Formula & Space group & System & Method & Remark & Result & measured \\
\hline
La3RuSb & Pm-3m, #221 & - & optB88-vdW & - & formation enthalpy -0.6 eV per atom & - \\
cadmium sulphide (CdS) & R3m, #160 & - & DFT-PBEsol & without LO-TO splitting & maximum zone-center phonon frequency (no LO-TO splitting) 295 cm-1 & CdS (F-43m): highest zone-centre phonon 246 cm⁻¹ (film, 4.1 nm, 100 K, in situ resonant Raman) \\
Lu3Bi2SbO6 & C2/m, #12 & - & r2SCAN+D3(BJ)-ATM & doubtful & density of electronic states g(E) within roughly 0.4 eV on either side of the Fermi level 0.173 states/eV per atom & - \\
ordered Hf0.5Ti0.5Si2C3 & Cm, #8 & - & DFT-PBEsol & - & formation enthalpy -0.1 eV per atom & - \\
Zr2PdAl3 & R-3m, #166 & +3% [1-100] uniaxial strain & hybrid DFT (HSE06) & - & calculated energy band gap 0.0 eV & - \\
TaFe2In & Fm-3m & - & DFT (r2SCAN) & - & formation enthalpy 0.2 eV per atom & - \\
Li2MgCd & Fm-3m & - & PET-OMAD-S (machine-learned potential) & - & formation enthalpy -0.2 eV per atom & - \\
Zr2Pt2PbSn & R3m, #160 & - & DFT-PBEsol & doubtful & mean clamped-ion dielectric constant 18.24; directionally averaged long-wavelength refractive index 4.271 & - \\
ordered Ba0.5Sr0.25Ca0.25 & Cmmm, #65 & - & hybrid DFT (HSE06) & - & density of electronic states g(E) within roughly 0.2 eV on either side of the Fermi level 1.080 states/eV per atom & - \\
La2YNi2 & Cmmm, #65 & - & MACE-MPA-0 (machine-learned potential) & without LO-TO splitting & maximum zone-center phonon frequency (no LO-TO splitting) 136 cm-1 & - \\
Ba2MgSe2I2 & I4/mmm & - & DFT (r2SCAN) & - & cell volume per atom 35 Å³/atom & - \\
WCo2Cu & I4/mmm, #139 & - & DFT-PBEsol & without LO-TO splitting & maximum zone-center phonon frequency (no LO-TO splitting) 261 cm-1 & - \\
Sr4NiPtCu2P4 & Imm2, #44 & biaxially strained by -2% in the (001) plane & DFT (r2SCAN) & without LO-TO splitting & maximum zone-center phonon frequency (no LO-TO splitting) 337 cm-1 & - \\
Sc2Te & P63/mmc, #194 & - & hybrid DFT (HSE06) & - & density of electronic states g(E) within roughly 0.2 eV on either side of the Fermi level 1.471 states/eV per atom & - \\
Rb2InBiI6 & R-3 & - & PET-MAD-S 1.6+D3(BJ) (machine-learned potential) & - & cell volume per atom 46 Å³/atom & - \\
CaMgNb2B8 & Immm & - & DFT (r2SCAN) & - & density of electronic states g(E) within roughly 0.4 eV on either side of the Fermi level 0.203 states/eV per atom & - \\
CsKRbIrH6 & F-43m, #216 & - & MS1 & - & calculated minimum direct energy gap 3.408 eV & - \\
CsRbGeCl4 & I4mm & +2% uniaxial strain along [110] & DFT (r2SCAN) & - & cell volume per atom 33 Å³/atom & - \\
HfGe2N4 & I-42d & - & PET-MAD-S 1.6 (machine-learned potential) & - & cell volume per atom 12 Å³/atom & - \\
VNb4 & C2/m, #12 & - & PET-OMat-S (machine-learned potential) & without LO-TO splitting & maximum zone-center phonon frequency (no LO-TO splitting) 197 cm-1 & - \\
Mo2WTiSi4 & Pmm2, #25 & - & DFT-PBEsol & - & bulk modulus B0 198 GPa & - \\
InScN2 & I-42d & - & DFT-PBEsol & - & average electron effective mass 0.45 mₑ & - \\
Hf4AlC2Se & P-6m2, #187 & - & DFT-PBEsol & - & bulk modulus B0 155 GPa & - \\
Li2YScI8 & C2/m & - & PBE0-1/3 & - & calculated energy band gap 4.2 eV & - \\